{"compound": "tetragonal Co2Pt4AuNi", "space_group": "P4mm", "method": "EAM (force field)", "remark": "without LO-TO splitting", "highest optical phonon frequency at Γ [cm⁻¹]": 241}
{"compound": "wolframite-type manganese(II) molybdate", "system": "at the lattice parameters of MgMoO4", "method": "HSE06", "calculated VBM–CBM gap [eV]": 1.38}
{"compound": "hexagonal NaSrSb", "space_group": "P63/mmc", "method": "PBEsol", "remark": "without LO-TO splitting", "highest optical phonon frequency at Γ [cm⁻¹]": 171}
{"compound": "LaNi4Ag", "space_group": "F-43m", "method": "PBEsol+DMFT", "maximum long-time d-shell magnetic moment in the paramagnetic phase [Bohr magnetons]": 0.214, "largest instantaneous d-electron local moment [Bohr magnetons]": 1.020, "quasiparticle mass renormalization": 1.878}
{"compound": "ScMoN2", "space_group": "R-3m", "method": "PET-OMAD-S (machine-learned potential)", "E_f [eV atom⁻¹]": -1.32}
{"compound": "hexagonal Ta2WMoSe8", "space_group": "P-6m2", "system": "uniaxial strain ε = +1.6% along [11-20]", "method": "r2SCAN+D3(BJ)", "DOS within ~0.4 eV of EF [states/eV per atom]": 0.351, "E_strain [meV atom⁻¹]": 2.608, "applied uniaxial stress (σ > 0 for tension) [GPa]": 2.472}
{"compound": "tetragonal Heusler MnRh2Sb", "method": "HSE06", "calculated VBM–CBM gap [eV]": 0.00}
{"compound": "tetragonal CoTa2O6 (cobalt(II) tantalate)", "space_group": "P42/mnm", "method": "r2SCAN", "total magnetic moment per atom [μ_B/atom]": 0.33}
{"compound": "tetragonal CrTiNbN3", "space_group": "I4mm", "method": "PBEsol", "remark": "not the ground state; without LO-TO splitting", "highest optical phonon frequency at Γ [cm⁻¹]": 689}
{"compound": "YCuF6", "space_group": "R-3m", "method": "PBEsol", "remark": "doubtful", "total magnetic moment per atom [μ_B/atom]": 0.25}
{"compound": "tetragonal Y3Ru2Al", "space_group": "P4/mmm", "method": "r2SCAN", "DOS within ~0.2 eV of EF [states/eV per atom]": 0.512, "Voigt–Reuss–Hill shear modulus [GPa]": 46.48, "polycrystalline Young's modulus (Hill) [GPa]": 119.7, "stiffness matrix element C11 [GPa]": 174.3, "stiffness matrix element C12 [GPa]": 57.33, "stiffness matrix element C13 [GPa]": 65.40}
{"compound": "Cr2WCo5", "space_group": "Cmmm", "method": "SevenNet-0 (machine-learned potential)", "incompressibility [GPa]": 209}
{"compound": "antifluorite dilithium sulfide", "method": "GW (G₀W₀@PBE)", "calculated VBM–CBM gap [eV]": 5.07}
{"compound": "tetragonal GeSb2Se4", "space_group": "I-4m2", "method": "PBEsol", "mean atomic volume [Å³ per atom]": 25.4}
{"compound": "monoclinic C14H14Cl2N2O4Pt", "space_group": "C2/c", "system": "P = 6 GPa", "method": "HSE06+D3", "mean atomic volume [Å³ per atom]": 8.7, "experiment": "C14H14Cl2N2O4Pt (C2/c) at ambient pressure: volume 10.99 Å³/atom (150 K, diffraction)"}
{"compound": "monoclinic Cr2W5", "space_group": "C2/m", "system": "(010) biaxial strain, ε = -1.2%", "method": "r2SCAN", "DOS within ~0.2 eV of EF [states/eV per atom]": 0.473, "E_strain [meV atom⁻¹]": 8.087, "average in-plane normal stress (+ tensile, − compressive) [GPa]": -7.300}